Ta3B4 (Immm) | SCAN+rVV10 | average volume per atom 10.2 Å³/atom; vs measured: volume 10.30 Å³/atom (diffraction)